Simulation summary

| formula | symmetry | functional | remark | bulk elastic modulus [GPa] | experimental value |
|---|---|---|---|---|---|
| Fe4CoPtNi2 | P4/mmm | EAM (force field) | doubtful: it relaxed to a cell whose proportions differ from the given one's by over 8% | 187 | - |
| B1 hafnium mononitride | - | DFT (PBEsol) | - | 286 | bulk modulus 260 GPa |
| zinc blende magnesium telluride | - | DFT (r2SCAN) | - | 38 | - |
| HfTi5N6 | P-6m2 | MACE-MPA-0 (machine-learned potential) | - | 265 | - |
| HfZr5N6 | C2/m | PET-OMAD-S (machine-learned potential) | - | 246 | - |
| MnFe2Pt2Co7 | Pmm2 | PET-OMat-S (machine-learned potential) | - | 152 | - |
| In$_3$Sb$_2$As | P3m1, No. 156 | DFT (r2SCAN) | - | 47 | - |
| Ga$_6$P$_5$As | Cm, No. 8 | GFN1-xTB (tight binding) | - | 57 | - |
| Co4Ag3Al7 | P3m1 | SevenNet-l3i5 (machine-learned potential) | - | 123 | - |
| rock salt vanadium monocarbide | - | DFT (PBE) | - | 306 | - |
| PdSi | Pmmn | DFT (r2SCAN) | - | 165 | - |
| indium(III) phosphide (InP) | R$\bar{3}$m, No. 166 | GFN1-xTB (tight binding) | - | 51 | InP (zincblende, F-43m): bulk modulus 71.1 GPa (300 K, derived from measured elastic constants, ultrasonic wave velocity) |
| niobium phosphide (NbP) | P$\bar{6}$m2, No. 187 | DFT (PBEsol) | - | 200 | NbP (I41md): bulk modulus 207 GPa (synchrotron XRD in a diamond anvil cell) |
| half-Heusler YPdBi | F-43m | DFT (PBEsol) | - | 88 | - |
| ZnSiO3 | C2/m | DFT (PBE) | - | 165 | ZnSiO3 (ilmenite): bulk modulus 216 GPa (K' assumed 4, static compression XRD) |
| K3BrI2 | P4/mmm | PET-OMAD-S (machine-learned potential) | - | 15 | - |
| rock salt scandium mononitride | - | DFT (PBEsol) | - | 214 | bulk modulus 221 GPa (powder, synchrotron XRD in a diamond anvil cell to 53.9 GPa) |
| HfCdCu$_2$O$_4$ | C2/m, No. 12 | MACE-MPA-0 (machine-learned potential) | - | 101 | - |
| Cs | Fm-3m | PBE+D3(BJ) | - | 2 | Cs (Im-3m): bulk modulus 2 GPa (298 K, isothermal) |
| B2 ruthenium aluminide | - | DFT (LDA) | - | 233 | bulk modulus 208 GPa (polycrystal, experimental column of Table 8) |
| Al$_4$NiRu | R$\bar{3}$m, No. 166 | SevenNet-l3i5 (machine-learned potential) | - | 96 | - |
| TiMo | Pm-3m | DFT (PBEsol) | - | 187 | - |
| Zr$_{10}$Ge$_7$ | P$\bar{3}$1m, No. 162 | PET-OMat-S (machine-learned potential) | - | 115 | - |
| Zn4S3Te | Cm | MACE-MPA-0 (machine-learned potential) | - | 59 | - |
| CuAu-ordered InGaSb2 | P-4m2 | DFT (PBE) | - | 40 | - |
| Nb$_2$SrCaO$_6$ | P4/mmm, No. 123 | MACE-MPA-0 (machine-learned potential) | - | 182 | - |
| CsCl-type LaAg | - | PET-OMat-S (machine-learned potential) | - | 48 | bulk modulus 48.9 GPa (270 K, from measured elastic constants) |
| Hf$_2$Nb$_3$C$_2$N$_3$ | Imm2, No. 44 | MACE-MPA-0 (machine-learned potential) | - | 290 | - |
| NbTaK$_2$O$_6$ | P4/mmm, No. 123 | DFT (PBEsol) | - | 197 | - |
| B$_3$N$_2$P | Cm, No. 8 | GFN1-xTB (tight binding) | - | 271 | - |
| ZrHfCs$_4$I$_{12}$ | R$\bar{3}$m, No. 166 | DFT (PBEsol) | - | 11 | - |
| Ge$_5$Si$_9$ | R3m, No. 160 | Tersoff (force field) | - | 89 | - |